First-principles data

compound  symmetry  case  experiment  theory  atomic volume [Å3/atom]
La$_2$MgAg$_4$In  P4/mmm, #123  -  -  r2SCAN meta-GGA  23.5
Zr$_2$NiP$_2$  P6$_3$/mmc, #194  -  -  r2SCAN meta-GGA  16.1
Ba$_2$SrTi$_3$O$_9$  P6$_3$/mmc, #194  -  -  r2SCAN meta-GGA  12.9
AuCd  P$\bar{3}$1m, #162  -  AuCd (Pm-3m): volume = 18.30 Å³/atom (diffraction)  r2SCAN meta-GGA  19.9
layered antiperovskite Li$_7$O$_2$Br$_3$  I4/mmm, #139  -  volume = 14.66 Å³/atom (diffraction)  DFT (PBE)  14.3
Hg$_3$Se$_2$Cl$_2$  I2$_1$3, #199  -  volume = 26.56 Å³/atom (diffraction)  DFT (PBE)  29.3
NaMgAlO3  C2/m  -  -  HSE06 hybrid DFT  9.3
Zr$_5$Sb$_3$  P6$_3$/mcm, #193  spin-unpolarized  -  r²SCAN+rVV10  22.3
BeCO$_3$  P2$_1$2$_1$2$_1$, #19  -  -  r2SCAN meta-GGA  10.1
YAuO$_2$  P6$_3$/mmc, #194  -  -  r²SCANh  16.4
Cs$_3$NiO$_2$(O$_2$)$_2$  P$\bar{1}$, #2  -  -  r²SCAN+U  23.2
CrSnO$_4$  C2/m, #12  -  -  r²SCAN+U  10.8
MnNi$_3$Be$_2$  Cmmm, #65  -  -  r2SCAN meta-GGA  10.0
LiGaSe$_2$  P4$_1$2$_1$2, #92  -  LiGaSe2 (Pna21): volume = 22.98 Å³/atom (diffraction)  r²SCAN+rVV10  23.9
CsAgCl2  Cmcm  -  volume = 29.84 Å³/atom (diffraction)  DFT (PBE)  31.6
NiI$_4$  C2/m, #12  -  -  r²SCAN+rVV10  33.4